DFT (PBE) run on HfMoRu2N2 (P4mm) finished: ΔHf = 0.18 eV/atom
DFT (PBE) run on Nb3ZrO8 (Cm) finished: DOS within ~0.4 eV of EF = 0.391 states/eV per atom
rev-vdW-DF2 run on Cd2SSe (Amm2) finished: volume per atom = 23.5 Å³ per atom
rVV10 run on cobalt chloride (P-3m1) finished: magnetic moment = 1.00 μB per atom
MEAM (force field) run on Al2NiCo (P4/mmm) (remark: doubtful: it relaxed to a cell whose proportions differ from the given one's by over 8%) finished: lowest zone-center optical phonon frequency (negative if imaginary) = 145.2 cm^-1
GFN1-xTB (tight binding) run on AlGa2InP4 (Cm) finished: volume per atom = 22.9 Å³ per atom
DFT (PBE) run on Co5Pt3Si8 (Cm) finished: cell parameter a = 11.92 Å, b-axis lattice constant = 6.674 Å, lattice constant c = 5.271 Å, density = 8.746 g cm⁻³, mean nearest-neighbour (NN) spacing = 2.307 Å, angle between the a and c axes of the conventional cell = 90.54 °
DFT-LDA run on Pt5Pd3 (I4/mmm), using the Ni5Pd3 cell parameters finished: DOS within ~0.2 eV of EF = 1.416 states/eV per atom
DFT (PBEsol) run on rutile tin dioxide, uniaxially strained by -1.5% along [001] (remark: doubtful) finished: directionally averaged hole effective mass (harmonic mean) = 1.390 m₀
MACE-MPA-0 (machine-learned potential) run on AlGa2ScIn2N6 (Cm), uniaxially strained by +1% along [001] finished: energy difference ΔE with respect to the unstrained lattice = 0.653 meV atom⁻¹, σ (uniaxial, tension positive) = 1.586 GPa
DFT (PBEsol) run on Ba2ScTaO6 (P4/mmm), on the lattice of Ba2AlTaO6 (remark: doubtful) finished: direction-averaged optical dielectric constant = 5.248, directionally averaged long-wavelength refractive index = 2.291
SevenNet-l3i5 (machine-learned potential) run on ZnMgSi2O6 (R3) finished: volume per atom = 9.2 Å³ per atom
DFT (PBEsol) run on lithium hexafluorophosphate (R-3), +3% (0001) biaxial strain finished: average electron effective mass = 0.81 m₀
DFT (PBEsol) run on hexagonal LiO (P63/mmc), -0.75% biaxial strain in the (0001) plane finished: average electron effective mass = 0.90 m₀
DFT (PBEsol) run on Al4TaTi (Imma) finished: cell parameter a = 3.929 Å, b-axis lattice constant = 3.933 Å, lattice constant c = 24.36 Å, density = 5.940 g cm⁻³, mean nearest-neighbour (NN) spacing = 2.709 Å, minimum distance from Al to its nearest neighbors = 2.702 Å
PBE+U run on EuRu2C2 (Fddd) finished: volume per atom = 14.1 Å³ per atom
B3LYP run on cadmium thiogallate (Fd-3m), using the CdAl2S4 cell parameters finished: calculated energy gap = 2.93 eV [experiment: unstrained CdGa2S4 (I-4): band gap 3.44 eV]
PBE0 run on cubic lead titanate (Pm-3m) finished: calculated energy gap = 3.43 eV
DFT (PBEsol) run on B2 AlCo (Pm-3m) finished: ⟨vF⟩ = 3.015 10⁵ m/s
DFT-LDA run on MoTa2NbC4 (Pmm2), at 5 GPa finished: DOS within ~0.2 eV of EF = 0.604 states/eV per atom
PBE+D3(BJ) run on rocksalt rubidium chloride (Fm-3m) (remark: doubtful) finished: directionally averaged hole effective mass (harmonic mean) = 1.703 m₀
rev-vdW-DF2 run on PbZnO2 (P4mm), +2% strain along [100], no Poisson relaxation finished: mean nearest-neighbour (NN) spacing = 2.129 Å, minimum distance from O to its nearest neighbors = 2.034 Å, longest O–neighbour distance in the first coordination sphere = 2.065 Å
r²SCAN+rVV10 run on D022 vanadium trialuminide finished: calculated energy gap = 0.00 eV
PBE+D3(BJ) run on ReMoW2S8 (Pmm2), uniaxially strained by +0.75% along [100] finished: cell parameter a = 3.162 Å, b-axis lattice constant = 12.09 Å, lattice constant c = 5.453 Å, density = 7.221 g cm⁻³, mean nearest-neighbour (NN) spacing = 2.396 Å, minimum distance from Re to its nearest neighbors = 2.365 Å